rhombohedral AuAgCu₂In (space group R3m) | MACE-MPA-0 (machine-learned potential) | energy of formation: 0.12 eV per atom
tetragonal Sr₆AlGaO₂ (space group P4/mmm), P4/mmm chemical order, 33% hetero-pairs | DFT-PBEsol | density: 4.123 g/cm³ | mean distance to the nearest neighbour: 2.750 Å
hexagonal Ba₃As₂P (space group P6̄2m) | PET-OMat-S+D3(BJ) (machine-learned potential) | energy of formation: -1.03 eV per atom
tetragonal IrMn (space group P4/mmm), [110], [001] shear strain component = +1.2% | DFT-PBEsol | mean distance to the nearest neighbour: 2.581 Å | shortest distance from Mn to its first shell of neighbours: 2.581 Å | longest distance from Mn to its first shell of neighbours: 2.660 Å
monoclinic HfSnW₂O₁₀ (space group Cm) | GW (G0W0@r²SCAN) | theoretical band gap: 1.76 eV
tetragonal Ta₇Ge (space group I4/mmm) | SOGGA11 | density of states within about 0.2 eV of the Fermi level: 1.004 states/eV per atom
trigonal GaAl₅P₅Sb (space group P3m1) | MS1 | energy of formation: -0.58 eV per atom
ZrTi2Pt3Si3 (space group P3m1), -1% biaxial strain in the (0001) plane | DFT-r2SCAN | hole mass (harmonic mean over directions): 0.632 m_e | energy relative to the unstrained cell: 3.696 meV/atom | mean in-plane stress, positive in tension: -3.270 GPa
hexagonal VIr₇ (space group P6̄m2) | SevenNet-l3i5 (machine-learned potential) | elastic constant C44: 96.56 GPa | Poisson's ratio (Hill average): 0.338 | longitudinal speed of sound in a polycrystal: 4.797 km/s | transverse speed of sound in a polycrystal: 2.375 km/s | elastic Debye temperature: 326.6 K
trigonal Pb₃Zn₃SeTe₅ (space group P3m1) | DFT-r2SCAN | energy of formation: -0.43 eV per atom
Pt2Fe5Pd3 (space group P2/m) | DFT-HSE06 (remark: doubtful: the run may have ended in a false, metastable or unconverged electronic or spin state) | density of states within about 0.2 eV of the Fermi level: 0.282 states/eV per atom | spin polarisation near the Fermi level: -37.90 %
rhombohedral Zn₅S₃Se₂ (space group R3m), -1.5% uniaxial deformation along [0001] | vdW-DF2 | mean electron mass: 0.12 electron masses
hexagonal WS₂ (space group P6̄m2), (0001)-plane biaxial strain: +1.5%, cell clamped out of plane | HSE06+D3 | theoretical smallest direct gap: 2.135 eV | hole mass (harmonic mean over directions): 0.656 m_e | energy relative to the unstrained cell: 7.594 meV/atom | mean in-plane stress, positive in tension: 4.452 GPa [expt.: WS2 (single-layer 2H, P63/mmc): hole mass 0.45 m_e (monolayer, doped, 85 K, ARPES); unstrained WS2 (P63/mmc): smallest direct gap 2.0 eV (300 K, A exciton transition energy, exciton binding not added)]
CrB-type NbB | DFT-r2SCAN | reflectance at 589 nm: 53.28 % | refractive index at 589 nm: 3.187 | extinction coefficient at 589 nm: 3.123 | refractive index at 193 nm: 1.829 | extinction coefficient at 193 nm: 2.292
tetragonal Ba₂OsN₂ (space group I4/mmm) | DFT-r2SCAN | density: 7.153 g/cm³ | mean distance to the nearest neighbour: 2.240 Å | lattice constant a: 4.205 Å | lattice constant c: 12.94 Å | mean distance from the Os site to its 2 nearest neighbours: 1.822 Å
orthorhombic VGa (space group Cmcm) | PET-MAD-S 1.6 (machine-learned potential) | energy of formation: -0.19 eV per atom